Computed values

Compound; Symmetry; System; measured; Theory; Remark; Result
As2S3; P-1; +1% equibiaxial strain in (001); unstrained As2S3 (phase not stated): smallest direct gap = 2.8 eV (single crystal, absorption); PBE0; -; calculated smallest direct gap 3.809 eV
Co6NbNi3Ti2; R3m; +1% equibiaxial strain in (11-20); -; DFT-PBEsol; -; "density of states within about 0.4 eV of the Fermi level 1.153 states/eV per atom; energy relative to the unstrained cell 3.112 meV/atom; mean in-plane stress, positive in tension 4.299 GPa"
C6H6Se4; P21; at a pressure of 0.5 GPa; -; HSE06+D3; -; calculated band gap 1.6 eV
HgN3; P21/c; at a pressure of 1 GPa; -; r2SCAN+D3(BJ); -; volume 16 Å³/atom
As2CsMg4Sb; P4/mmm; +2% equibiaxial strain in (100); -; TASK; -; calculated band gap 2.1 eV
CaCdO6WZn; R3; -; -; DFT-PBEsol; doubtful: two programs disagree under PBEsol; onset of strong absorption (10 per μm) 3.078 eV
BrPdS; C2/m; -1.5% equibiaxial strain in (001); -; rev-vdW-DF2; -; volume 23 Å³/atom
C9H5N; P-1; at a pressure of 2 GPa; C9H5N (P-1) at ambient pressure: volume = 11.57 Å³/atom (173 K, diffraction); rVV10; -; volume 10 Å³/atom
Ag2BaCuIn; I4mm; -; -; PET-OMat-S (machine-learned potential); -; volume 25 Å³/atom
InGa3PAs3; P3m1; -; -; DFT-PBEsol; -; energy of formation -0.3 eV/atom
GeRu3; P63/mmc; in the unit cell of Fe3Ge; -; DFT (LDA); -; density of states within about 0.2 eV of the Fermi level 1.245 states/eV per atom
Mn4Fe2AlGa; Pmmm; -; -; DFT-PBEsol; -; net moment 1.4 μB/atom
NbO6W2; P42/mnm; -; -; DFT-PBEsol; -; calculated band gap 0.0 eV
ordered Ta0.5Nb0.5N; Imm2; -3% equibiaxial strain in (001); -; DFT-PBEsol; -; volume 10 Å³/atom
Pb4GaTaO8; Cmmm; at 4 GPa; -; DFT-HSE06; -; mean electron mass 0.34 m_e
orthorhombic BaCu2Se2; -; -; band gap = 1.63 eV (diffuse reflectance); evGW0@r2SCAN; -; calculated band gap 1.2 eV
SrScAg2Ga2; P-3m1; -; -; DFT-r2SCAN; -; density of states within about 0.2 eV of the Fermi level 0.463 states/eV per atom
BaTiSb2; Cmcm; -; -; PET-OMAD-S (machine-learned potential); -; volume 30 Å³/atom
BaIrO6Rh; P-31c; -; -; DFT-r2SCAN; -; "density 6.521 g/cm³; mean distance to the nearest neighbour 2.027 Å; lattice constant a 5.290 Å; lattice constant c 11.11 Å"
Au2HgSc3; P4/mmm; -; -; PET-OMat-S (machine-learned potential); -; "elastic constant C44 43.83 GPa; Poisson's ratio (Hill average) 0.332; longitudinal speed of sound in a polycrystal 3.700 km/s; transverse speed of sound in a polycrystal 1.857 km/s; elastic Debye temperature 226.8 K"
Al2Rh5U; I4/mmm; -; -; DFT (LDA); -; volume 14 Å³/atom
Co2Mn4PbSi; P-4m2; -; -; DFT-PBEsol; doubtful; energy of formation 0.0 eV/atom
Fe5Mn2Ti; I4/mmm; -1.5% equibiaxial strain in (001); -; DFT-r2SCAN; doubtful; "density of states within about 0.2 eV of the Fermi level 0.717 states/eV per atom; spin polarisation near the Fermi level -41.42 %; largest spin moment on one atom 3.551 μB; energy relative to the unstrained cell 4.312 meV/atom; mean in-plane stress, positive in tension -3.929 GPa"
monoclinic Br4C; -; at a pressure of 8 GPa; -; rVV10; -; calculated smallest direct gap 2.028 eV
Ba2Ag2Pd2Sb3; I-4m2; -; -; DFT-PBEsol; -; "density of states within about 0.2 eV of the Fermi level 0.217 states/eV per atom; shear modulus (Hill average) 26.58 GPa; Young's modulus (Hill average) 69.75 GPa; elastic constant C11 105.2 GPa; elastic constant C12 32.75 GPa; elastic constant C13 45.22 GPa"
Ga2AlAs3; I-4m2; +1.2% biaxial strain in the (001) plane; -; GFN1-xTB (tight binding); -; lowest optical phonon at the zone centre (negative if imaginary) 60.18 cm⁻¹
CuLaPdZn; R3m; -; -; mBEEF; -; "density of states within about 0.2 eV of the Fermi level 0.569 states/eV per atom; mean Fermi velocity 5.224 10⁵ m/s"
Co4Ge2LaSc3Si2; I4mm; -3% equibiaxial strain in (001); -; DFT-r2SCAN; -; volume 17 Å³/atom
BaMg6Ag4; P-6m2; +6.75% shear strain between [11-20] and [0001]; -; MACE-MPA-0 (machine-learned potential); -; "energy relative to the unstrained cell 7.805 meV/atom; shear stress 1.575 GPa"
Bi3MnNi2S6; C2/m; -; -; MACE-MPA-0 (machine-learned potential); -; "shear modulus (Hill average) 16.54 GPa; Young's modulus (Hill average) 46.08 GPa; Poisson's ratio (Hill average) 0.393; longitudinal speed of sound in a polycrystal 3.833 km/s; transverse speed of sound in a polycrystal 1.608 km/s; elastic Debye temperature 194.9 K"
Y2CrNiGe4; Amm2; -; -; DFT (LDA); not the ground state; net moment 0.4 μB/atom
Pd7W; I4/mmm; at a pressure of 6 GPa; -; TM; -; calculated band gap 0.0 eV